Simulation summary

formula, symmetry, case, measured, method, remark, result
Au2Pb, Fd-3m, +1.2% biaxial strain in the (110) plane, unstrained Au2Pb (Fd-3m): volume 20.75 Å³/atom (diffraction), SevenNet-0 (machine-learned potential), -, volume 22.4 Å³ per atom
SbB5N6, P3m1, -, -, GGA-PBE, -, density of states within about 0.4 eV of the Fermi level 0.146 states/eV per atom
Cd2PI, P3m1, -2.4% isotropic strain within the (0001) plane, -, rSCAN, -, theoretical band gap 0.18 eV
MnNi3Al2, P4/mmm, -2.25% uniaxial strain along [100], -, GGA-PBEsol, -, lattice constant c 8.608 Å; density 6.736 g/cm³; mean distance to the nearest neighbour 2.473 Å; shortest distance from Al to its first shell of neighbours 2.468 Å; longest distance from Al to its first shell of neighbours 2.485 Å; mean transverse strain 0.929 %
ordered Ge0.9375Si0.0625, P3m1, +1.2% isotropic strain within the (0001) plane, -, GGA-PBE, -, strain normal to the (0001) plane -0.488 %
PdAu, R-3m, +1.6% isotropic strain within the (0001) plane, -, EAM (force field), -, lowest optical phonon at the zone centre (negative if imaginary) 72.91 cm⁻¹
HgZnOSe, P3m1, -, -, vdW-DF-cx, -, theoretical band gap 0.00 eV
Ti2SnO6, C222, -, -, GGA-PBEsol, -, volume 20.8 Å³ per atom
HfSnS2Se2, P3m1, -1.5% isotropic strain within the (0001) plane, -, PET-MAD-S 1.6+D3(BJ) (machine-learned potential), -, "energy relative to the unstrained cell 5.523 meV/atom; mean in-plane stress, positive in tension -2.416 GPa"
ordered InTe0.5Se0.5, -, two-dimensional (2D) nanosheet, -, SCAN, doubtful, ionization potential 5.85 eV
ordered Ta1.5Nb0.5O5, Pm, "-3.6% biaxial strain in (001), no Poisson relaxation", -, GGA-PBEsol, -, "hole mass (harmonic mean over directions) 2.019 m_e; energy relative to the unstrained cell 57.84 meV/atom; mean in-plane stress, positive in tension -16.74 GPa"
PtSb2, P31m, using the PtBi2 cell parameters, -, LDA, -, density of states within about 0.4 eV of the Fermi level 0.436 states/eV per atom
Ta2WMo3C6, Cm, uniaxial strain ε = +3% along [001], -, GGA-PBE, -, lattice constant a 9.862 Å; lattice constant b 4.371 Å; lattice constant c 6.406 Å; density 11.51 g/cm³; mean distance to the nearest neighbour 2.143 Å; shortest distance from Mo to its first shell of neighbours 2.055 Å
TaVC2, P-6m2, at 3 gigapascals, -, r²SCAN, -, density of states at the Fermi level 0.402 states/eV per atom; mean Fermi velocity 4.451 10⁵ m/s
4H-SiC, -, input structure in space group P63mc, -, GGA-PBEsol, -, energy relative to the R3m structure -0.47 meV/atom
InGa3Al2P6, Pm, uniaxial strain ε = +1% along [010], -, SevenNet-l3i5 (machine-learned potential), -, volume 21.8 Å³ per atom
YTaBr7Cl, P1, +1.2% isotropic strain within the (100) plane, -, HSE, -, theoretical band gap 2.35 eV
YAl2, Fd-3m, -, -, GGA-PBEsol, -, volume 19.8 Å³ per atom
Sb2OSe2, P4/nmm, uniaxial strain ε = -3% along [100], -, PBE+D4, -, volume 22.0 Å³ per atom
AgCuCl2, P3m1, "+2.4% biaxial strain in (0001), no Poisson relaxation", -, PET-OMat-S (machine-learned potential), -, "energy relative to the unstrained cell 5.537 meV/atom; mean in-plane stress, positive in tension 1.508 GPa"
GaAl2N3, Immm, "+1.6% uniaxial strain along [100], other dimensions held", -, LDA, doubtful, hole mass (harmonic mean over directions) 0.689 m_e
Pb3ZrHf2O9, Cmm2, -, -, mBJ, -, mean electron mass 0.38 electron masses
Pb2Sn4S3Se3, Pm, uniaxial strain ε = -1% along [001], -, GGA-PBE, -, lattice constant a 7.373 Å; lattice constant b 4.249 Å; lattice constant c 10.40 Å; density 6.228 g/cm³; mean distance to the nearest neighbour 2.890 Å; shortest distance from S to its first shell of neighbours 2.825 Å
ordered Ta0.5Nb0.5P2, Cm, uniaxial strain ε = +0.75% along [100], -, GGA-PBE, -, lattice constant a 8.967 Å; lattice constant b 3.284 Å; lattice constant c 7.550 Å; density 6.818 g/cm³; mean distance to the nearest neighbour 2.474 Å; shortest distance from Nb to its first shell of neighbours 2.581 Å
CoNi3Si8, P4/mmm, +2% biaxial strain in the (001) plane, -, GFN1-xTB (tight binding), -, volume 14.7 Å³ per atom
Pb2HfTiO6, Fm-3m, -, -, r²SCAN, doubtful, mean electron mass 0.85 electron masses
Fe2CoGa, Fm-3m, -, -, r²SCAN, -, density of states within about 0.2 eV of the Fermi level 0.638 states/eV per atom; mean Fermi velocity 4.448 10⁵ m/s; spin polarisation near the Fermi level -54.36 %; largest spin moment on one atom 2.608 μB
CaIrO3, Cmcm, +0.5% biaxial strain in the (001) plane, -, GGA-PBE, -, "density of states within about 0.2 eV of the Fermi level 0.497 states/eV per atom; spin polarisation near the Fermi level -23.91 %; largest spin moment on one atom 0.343 μB; energy relative to the unstrained cell 0.519 meV/atom; mean in-plane stress, positive in tension 1.628 GPa"
HfSiCSn, P3m1, on the lattice of GeSiCSn, -, GGA-PBE, -, density of states at the Fermi level 0.667 states/eV per atom
FeBr2, -, sheet, -, LDA (VWN), -, density of states within about 0.2 eV of the Fermi level 0.925 states/eV per atom; spin polarisation near the Fermi level -99.99 %; largest spin moment on one atom 3.431 μB
MgAg2, Fd-3m, using the MgCu2 cell parameters, -, PET-MAD-S 1.6 (machine-learned potential), without LO-TO splitting, top optical phonon 461 cm⁻¹
CoSnSb2, R3m, -, -, PET-OMat-S (machine-learned potential), -, lowest optical phonon at the zone centre (negative if imaginary) 29.82 cm⁻¹